CsAuSe3 (C2/c): theory against experiment

Highest zone-center phonon (calculated without LO-TO splitting)
- calculated, PBEsol: 235.6 cm⁻¹
- calculated, r²SCAN: 236.9 cm⁻¹
- calculated, r2SCAN+rVV10: 238 cm⁻¹
- experiment: 243 cm⁻¹ (powder, far-IR absorption)

Volume
- calculated, PET-OMAD-S (machine-learned potential): 29.84 Å³/atom
- calculated, r2SCAN+rVV10: 31.04 Å³/atom
- calculated, r2SCAN+D4+SOC: 31.8 Å³/atom
- calculated, PBEsol: 30.19 Å³/atom
- calculated, PET-OMat-S+D3(BJ) (machine-learned potential): 30.64 Å³/atom
- calculated, vdW-DF3-opt2: 30.57 Å³/atom
- calculated, PBE: 34.9 Å³/atom
- calculated, r²SCAN: 32.96 Å³/atom
- calculated, PET-MAD-S 1.6 (machine-learned potential): 32.64 Å³/atom
- calculated, PET-OMat-S (machine-learned potential): 34.74 Å³/atom
- calculated, HSE06: 34.95 Å³/atom
- experiment: 31.67 Å³/atom (diffraction)